Computed values

Calculations on Ta in Im-3m with LAK yield a compression modulus of 194 GPa. Experiment gives Ta (Im-3m) a bulk modulus of 196 GPa (bcc).
Calculations on CsCl-type NiGa with PBEsol yield a compression modulus of 180 GPa.
Calculations on Ca<sub>2</sub>Cl<sub>3</sub>Br in P-6m2, #187 with PBEsol yield a compression modulus of 27 GPa.
With PBE, we obtain for NiSe in Fm-3m a compression modulus of 110 GPa.
With MACE-MPA-0 (machine-learned potential), we obtain for LuIn<sub>2</sub>GaO<sub>6</sub> in R3, #146 a compression modulus of 154 GPa.
Calculations on BAl<sub>2</sub>As<sub>2</sub>Sb in Cm, #8 with MACE-MPA-0+D3(BJ) (machine-learned potential) yield a compression modulus of 81 GPa.
Calculations on BaMgGe in F-43m, #216 with SevenNet-l3i5 (machine-learned potential) yield a compression modulus of 39 GPa.
Calculations on α-Cr with PBEsol yield a compression modulus of 285 GPa. As measured, it has a bulk modulus of 161.87 GPa (cubic, 298 K).
Calculations on simple cubic Bi with PBEsol yield a compression modulus of 54 GPa. Experimentally, Bi (R-3m) has a bulk modulus of 31.5 GPa (298 K, isothermal).
With PET-MAD-S 1.6 (machine-learned potential), we obtain for Mg3SSe2 in P-3m1 a compression modulus of 70 GPa.
With PBEsol, we obtain for Al<sub>2</sub>PSb in R3m, #160 (at p = 2 GPa) a compression modulus of 74 GPa.
Calculations on AgVTe<sub>2</sub> in R-3m, #166 with PET-OMat-S (machine-learned potential) (remark: not the ground state) yield a compression modulus of 50 GPa.
With PET-OMAD-S (machine-learned potential), we obtain for Ge<sub>3</sub>C in P-4m2, #115 a compression modulus of 103 GPa.
Calculations on Pt2NiCu in P-6m2 with EAM (force field) yield a compression modulus of 191 GPa.
With MACE-MPA-0 (machine-learned potential), we obtain for fcc Cu a compression modulus of 131 GPa. Experimentally, it has a bulk modulus of 138 GPa (293 K, 99.9% purity).
With MACE-MPA-0 (machine-learned potential), we obtain for GaAl<sub>2</sub>N<sub>2</sub>As in Imm2, #44 a compression modulus of 119 GPa.
Calculations on GeCSi<sub>2</sub>O<sub>8</sub> in C2, #5 with MACE-MPA-0 (machine-learned potential) yield a compression modulus of 34 GPa.
Calculations on Sc<sub>4</sub>AlN<sub>5</sub> in R-3m, #166 with PBE yield a compression modulus of 206 GPa.
Calculations on SnSiC<sub>2</sub> in R3m, #160 with PBEsol yield a compression modulus of 169 GPa.
With PET-OMat-S (machine-learned potential), we obtain for Ru<sub>2</sub>CoNiSi<sub>8</sub> in P2/m, #10 a compression modulus of 157 GPa.
Calculations on cubic PbZrO<sub>3</sub> with PBE yield a compression modulus of 156 GPa. When PbZrO3 (orthorhombic (I), Pbam) is measured, the bulk modulus is 154 GPa (Birch-Murnaghan fit with K' fixed at 4, high-pressure X-ray diffraction).
Calculations on HgSiNAs in P3m1, #156 (fixed HgSiNP cell) with PBE yield a compression modulus of 113 GPa.
With PET-OMat-S (machine-learned potential), we obtain for Na9Pb4 in Cmcm a compression modulus of 16 GPa.
Calculations on W3TaGeSi7 in Cm with PET-OMat-S (machine-learned potential) yield a compression modulus of 200 GPa.
Calculations on AsSbCl3I3 in P3 with PBE+D3(BJ) yield a compression modulus of 7 GPa.
With rigid-ion Morse (force field), we obtain for ZrGeO<sub>4</sub> in R-3m, #166 a compression modulus of 101 GPa. Experiment gives ZrGeO4 (I41/a) a bulk modulus of 238 GPa (high-pressure angle-dispersive powder X-ray diffraction).
With PET-OMAD-S (machine-learned potential), we obtain for FeSi-type CoGe a compression modulus of 174 GPa.
With MACE-MPA-0 (machine-learned potential), we obtain for Hf<sub>4</sub>Zr<sub>2</sub>C<sub>3</sub>N<sub>3</sub> in Cm, #8 a compression modulus of 269 GPa.
Calculations on CSi5N8 in R-3m with MACE-MPA-0 (machine-learned potential) yield a compression modulus of 295 GPa.
Calculations on SnC<sub>7</sub> in P-43m, #215 with r²SCAN yield a compression modulus of 277 GPa.
Calculations on AuGaSeTe in P4/mmm, #123 with MACE-MPA-0 (machine-learned potential) yield a compression modulus of 51 GPa.
Calculations on HfCoSi<sub>2</sub> in Pmma, #51 with SevenNet-l3i5 (machine-learned potential) yield a compression modulus of 149 GPa.